Calculated properties

DFT (r2SCAN) gives In₅Ni₃Ba [P6/mmm, no. 191] a calculated density of 7.09 g cm⁻³, an energy relative to the most stable decomposition products of 24 meV atom⁻¹, a cohesion energy of 3.45 eV/atom and a D(E_F) of 0.45 per eV per atom.

DFT (r2SCAN) predicts that Pd₂Li₂O₃ [P1̄, no. 2] has a calculated density of 5.80 g cm⁻³ and a cohesion energy of 4.00 eV/atom.

r2SCAN+U gives VCrO₄ [Cc, no. 9] a cell volume per atom of 10.0 A^3/atom. In the lab, VCrO4 (Cmcm) shows a volume of 11.38 Å³/atom (diffraction).

r2SCAN+rVV10 predicts that Lu₂Te₃ [Fddd, no. 70] has a cell volume per atom of 32.5 A^3/atom.

DFT (r2SCAN) gives Cr₂SrAs₂ [I4/mmm, no. 139] a net spin moment of 0.00 Bohr magnetons per atom.

r2SCAN+rVV10 predicts that NiS₄ [P1̄, no. 2] has a largest atomic magnetic moment of 1.19 Bohr magnetons, a J_s of 0.00 T and an E(lowest non-FM order) − E(FM) of -94.6 meV per magnetic atom.

DFT (r2SCAN) gives OsCrTa₂ [Fm3̄m, no. 225] a formation energy per atom of -0.31 eV/atom.

DFT (r2SCAN) predicts that NaFeS2 [P41212] has a formation energy per atom of -0.90 eV/atom.

hybrid DFT (HSE06) predicts that Mg5TeO6(TeO3)2 [R3] has a calculated minimum vertical gap between the valence and conduction bands of 5.07 eV.

DFT (r2SCAN) gives Li3Ga3(BO3)4 [I-43d] a formation energy per atom of -2.37 eV/atom.

r2SCAN+U gives Ba2CoRuO6 [C2/m] a largest atomic magnetic moment of 2.87 Bohr magnetons, a J_s of 0.00 T and an E(lowest non-FM order) − E(FM) of -87 meV per magnetic atom.

DFT (r2SCAN) predicts that BaTeO₃ [P2₁/m, no. 11] has a cell volume per atom of 18.8 A^3/atom. In the lab, it shows a volume of 18.76 Å³/atom (diffraction).

DFT (r2SCAN) gives UZnRbTe₃ [Cmcm, no. 63] (remark: the magnetic order is undecided) a net spin moment of 0.50 Bohr magnetons per atom.

DFT (r2SCAN) predicts that ZnAu2RhO4 [P2/m] has a calculated density of 10.40 g cm⁻³ and a D(E_F) of 0.556 per eV per atom.

DFT (PBE) gives V₂AuNa₃O₄ [P3̄m1, no. 164] a largest atomic magnetic moment of 1.37 Bohr magnetons, a J_s of 0.00 T, an absolute DOS spin polarization at E_F of 0.0 % and an E(lowest non-FM order) − E(FM) of -61 meV per magnetic atom.

hybrid DFT (HSE06) gives SnPb₂S₄ [Pbam, no. 55] a calculated minimum vertical gap between the valence and conduction bands of 1.65 eV.

DFT (r2SCAN) predicts that Fe₃GeTe [P6̄m2, no. 187] has a calculated density of 7.61 g cm⁻³, an energy relative to the most stable decomposition products of 153 meV atom⁻¹, a cohesion energy of 3.97 eV/atom and a D(E_F) of 0.48 per eV per atom.

DFT (r2SCAN) gives V₂Cd₃O₈ [C2/m, no. 12] a net spin moment of 0.00 Bohr magnetons per atom.

r2SCAN+rVV10 predicts that FeBaON [P3₁, no. 144] has a net spin moment of 0.00 Bohr magnetons per atom.

r2SCAN+U+rVV10 predicts that CoTl₂Cl₄ [Pnma, no. 62] has a calculated minimum vertical gap between the valence and conduction bands of 3.31 eV.

DFT (r2SCAN) gives VNb₄Ta₃ [Im3̄m, no. 229] a formation energy per atom of 0.02 eV/atom.

r2SCAN+rVV10 gives BiLi₆H₂I [P6₃/mmc, no. 194] a net spin moment of 0.00 Bohr magnetons per atom.

DFT (r2SCAN) predicts that CaB₂O₄ [C2/c, no. 15] has a calculated bandgap of 5.99 eV.

r2SCAN+U predicts that K3CoF6 [I4/m] has a formation energy per atom of -2.74 eV/atom.